First-principles data

auricupride (AuCu₃) by PBEsol (remark: without LO-TO splitting) → top optical phonon 227 cm⁻¹
tetragonal CN₂Nb₄ (I4/mmm) by WC → computed band gap 0.00 eV
B2 AlRh by r2SCAN → density of states within about 0.2 eV of the Fermi level 0.237 states/eV per atom, mean Fermi velocity 5.634 10⁵ m/s, Drude plasma energy (mean over directions) 4.960 eV, resistivity times mean free path, ρλ (mean over directions) 17.46 10⁻¹⁶ Ω m²
tetragonal NaO₄Re (I4₁/a), at the lattice parameters of NaO₄I by PBEsol → mean distance to the nearest neighbour 1.874 Å
tetragonal intermetallic W₂RuAl₅ (P4/mmm) by PET-MAD-S 1.6 (machine-learned potential) → elastic constant C44 83.33 GPa, Poisson's ratio (Hill average) 0.292, longitudinal speed of sound in a polycrystal 5.656 km/s, transverse speed of sound in a polycrystal 3.064 km/s, elastic Debye temperature 414.8 K
wurtzite GaN (P6₃mc), uniaxial strain ε = -3% along [0001] by GW (G₀W₀@PBE) → computed smallest direct gap 3.178 eV [experiment: unstrained GaN (hexagonal, P63mc): band gap 3.44 eV (298 K)]
cubic KH (potassium hydride) (Fm3̄m) by PBE → volume 23.1 Å³ per atom [experiment: volume 23.15 Å³/atom (diffraction)]
orthorhombic intermetallic CuAl₃ (Cmmm) by PET-OMAD-S (machine-learned potential) (remark: without LO-TO splitting) → top optical phonon 392 cm⁻¹
trigonal intermetallic CuAl (P3m1) by PBEsol → resistivity times mean free path, ρλ (in the basal plane) 10.47 10⁻¹⁶ Ω m², resistivity times mean free path, ρλ (along c) 10.16 10⁻¹⁶ Ω m²
tetragonal AlAs₂B (P4̄m2), (001) plane strained biaxially by +1% by HSE06@PBE → computed smallest direct gap 1.371 eV
orthorhombic intermetallic W₂RuPt (Pmm2) by PET-OMAD-S (machine-learned potential) → lowest optical phonon at the zone centre (negative if imaginary) 81.53 cm⁻¹
tetragonal B₂GaN₂P (I4̄m2), (001) plane strained biaxially by +3.6% by PBE → mean electron mass 0.43 electron masses